{"formula": "monoclinic F₄ORbV", "sg": "P2₁/c, no. 14", "xc": "DFT-HSE06", "theoretical band gap [eV]": 5.44}
{"formula": "NiCu5", "sg": "C2/m", "xc": "DFT-r2SCAN", "plasma frequency [eV]": 6.75, "rms Fermi velocity [×10⁵ m/s]": 7.01, "resistivity times mean free path [×10⁻¹⁶ Ω m²]": 7.77, "lowest plasma frequency [eV]": 6.66, "highest plasma frequency [eV]": 6.79, "resistivity times mean free path along best axis [×10⁻¹⁶ Ω m²]": 7.63}
{"formula": "tetragonal CaCuGe₂Ir", "sg": "I4̄m2, no. 119", "xc": "DFT-r2SCAN", "unscreened plasma energy of free electrons [eV]": 5.00, "least unscreened plasma energy over polarisations [eV]": 4.90, "lowest plasmon [eV]": 16.14, "plasmonic quality −ε1/ε2 at 633 nm": 0.80, "sunlight absorbed by an opaque piece [%]": 41, "daylight through a 10 nm film [%]": 54}
{"formula": "rhombohedral Mg₂Ni₃Sn", "sg": "R3̄m, no. 166", "xc": "DFT-r2SCAN", "colour CIELAB (L*)": 78, "colour CIELAB (a*)": 3, "colour CIELAB (b*)": 4, "colour CIELAB (C*)": 6}
{"formula": "rhombohedral ordered Mg₁.₅Zn₃.₅Ga", "sg": "R3̄m, no. 166", "xc": "DFT-r2SCAN", "elastic constant (C11) [GPa]": 102, "elastic constant (C12) [GPa]": 57.9, "elastic constant (C13) [GPa]": 49.3, "elastic constant (C33) [GPa]": 116, "elastic constant (C44) [GPa]": 8.8, "elastic constant (C14) [GPa]": 0.8}
{"formula": "orthorhombic NPdV₂", "sg": "Pmmn, no. 59", "xc": "DFT-r2SCAN", "mean Bader charge (V) [e]": 1.25, "mean Bader charge (Pd) [e]": -0.74, "mean Bader charge (N) [e]": -1.75}
{"formula": "orthorhombic MgPt₅Sc₆", "sg": "Immm, no. 71", "xc": "DFT-r2SCAN", "formation energy [eV per atom]": -1.13}
{"formula": "tetragonal Ag₂Au₈Sb", "sg": "P4/mmm, no. 123", "xc": "DFT-r2SCAN", "formation energy [eV per atom]": 0.00}
{"formula": "monoclinic AgBi₃O₆", "sg": "P2₁/c, no. 14", "xc": "r2SCAN shifted to the HSE06 gap", "theoretical onset above band gap [eV]": 0.08, "onset of direct absorption at 10 per μm [eV]": 2.51, "direct absorption at 589 nm [per μm]": 0.00, "efficiency of an ideal solar cell 0.5 μm thick by direct absorption [%]": 15.3}
{"formula": "monoclinic HfPd₂Sn₂Ti", "sg": "Pm, no. 6", "xc": "DFT-r2SCAN", "bulk modulus [GPa]": 133}
{"formula": "triclinic CuPS₅Ti", "sg": "P1̄, no. 2", "xc": "r2SCAN+rVV10", "shear modulus [GPa]": 14.0, "Young's modulus [GPa]": 35.5, "Poisson ratio": 0.27, "density [g/cm³]": 3.02, "hydrostatic bulk modulus [GPa]": 22.0, "universal anisotropy index": 4.5}
{"formula": "orthorhombic Cu₅MnPd₂", "sg": "Pbam, no. 55", "xc": "DFT-r2SCAN", "quadrupole coupling size (Pd) [MHz]": 21.3, "highest NQR line (Pd) [MHz]": 6.39}
{"formula": "tetragonal Ru₅V₄Zn", "sg": "P4/mmm, no. 123", "xc": "DFT-r2SCAN", "nearest neighbours (V–Ru) [Å]": 2.49, "nearest neighbours (Ru–Zn) [Å]": 2.65}
{"formula": "hexagonal MnMoN₂", "sg": "P6₃/mmc, no. 194", "xc": "DFT-r2SCAN", "electrons per atom (filled shells, Mn 3d)": 5.3, "band centre from the valence band top (filled shells, Mn 3d) [eV]": -3.19, "electrons per atom (filled shells, Mo 4d)": 4.3, "band centre from the valence band top (filled shells, Mo 4d) [eV]": -4.23, "electrons per atom (filled shells, N 2p)": 4.2, "band centre from the valence band top (filled shells, N 2p) [eV]": -5.25}
{"formula": "cubic Ag₂Pd₃S", "sg": "P4₁32, no. 213", "xc": "DFT-r2SCAN", "remark": "metallic, and in good metals electrons carry most of the heat", "bulk over shear modulus": 5.30, "longitudinal sound speed [km/s]": 3.99, "transverse sound speed [km/s]": 1.55, "mean sound speed [km/s]": 1.76, "Debye temperature [K]": 207, "minimum lattice thermal conductivity [W/(m K)]": 0.62, "measured": "Debye temperature 230 K (single crystal, calorimetric, T^3 term of low-temperature heat capacity in 1 T)"}
{"formula": "BaZnOTe", "sg": "P3m1", "xc": "r2SCAN+rVV10", "elastic constant (C11) [GPa]": 97.1, "elastic constant (C12) [GPa]": 45.4, "elastic constant (C13) [GPa]": 31.7, "elastic constant (C33) [GPa]": 57.6, "elastic constant (C44) [GPa]": 22.5, "elastic constant (C14) [GPa]": -11.6}
{"formula": "monoclinic C₁₆H₁₉OP", "sg": "P2₁, no. 4", "xc": "r2SCAN+rVV10", "mean Bader basin volume (C) [Å³]": 11.1, "mean Bader basin volume (H) [Å³]": 6.5, "mean Bader basin volume (P) [Å³]": 5.3, "mean Bader basin volume (O) [Å³]": 17.6}
{"formula": "tetragonal La₂LiPt₄Si₃", "sg": "P4̄m2, no. 115", "xc": "DFT-r2SCAN", "colour CIELAB (L*)": 74, "colour CIELAB (a*)": 1, "colour CIELAB (b*)": 8, "colour CIELAB (C*)": 9}
{"formula": "rhombohedral CeCs₂F₁₂Pd₃", "sg": "R3̄m, no. 166", "xc": "DFT-r2SCAN", "distance to the next valence band [eV]": 0.00}
{"formula": "rhombohedral AuNV₂", "sg": "R3̄m, no. 166", "xc": "DFT-r2SCAN", "electrons per atom (filled shells, V 3d)": 3.7, "band centre from the Fermi level (filled shells, V 3d) [eV]": -2.52, "electrons per atom (filled shells, Au 5d)": 9.6, "band centre from the Fermi level (filled shells, Au 5d) [eV]": -4.81, "electrons per atom (filled shells, N 2p)": 4.1, "band centre from the Fermi level (filled shells, N 2p) [eV]": -6.52}
{"formula": "orthorhombic AgHoSe₂", "sg": "P2₁2₁2₁, no. 19", "xc": "r2SCAN shifted to the HSE06 gap", "remark": "4f levels left out", "theoretical onset above band gap [eV]": 0.65, "onset of direct absorption at 10 per μm [eV]": 3.00, "direct absorption at 589 nm [per μm]": 0.051, "efficiency of an ideal solar cell 0.5 μm thick by direct absorption [%]": 9.5}
{"formula": "tetragonal AsGe₃La₂Rh₄", "sg": "P4̄m2, no. 115", "xc": "DFT-r2SCAN", "states at the Fermi level [per eV per atom]": 0.47}
{"formula": "orthorhombic Au₃Nb₁₂Ta", "sg": "Pmmm, no. 47", "xc": "DFT-r2SCAN", "electrons per atom (filled shells, Ta 5d)": 3.9, "band centre from the Fermi level (filled shells, Ta 5d) [eV]": -1.91, "electrons per atom (filled shells, Nb 4d)": 4.3, "band centre from the Fermi level (filled shells, Nb 4d) [eV]": -1.95, "electrons per atom (filled shells, Au 5d)": 9.4, "band centre from the Fermi level (filled shells, Au 5d) [eV]": -5.66}
{"formula": "CaAl3Si", "sg": "I4mm", "xc": "DFT-r2SCAN", "interband ε2 (3 eV)": 26, "interband ε2 (5 eV)": 5.2}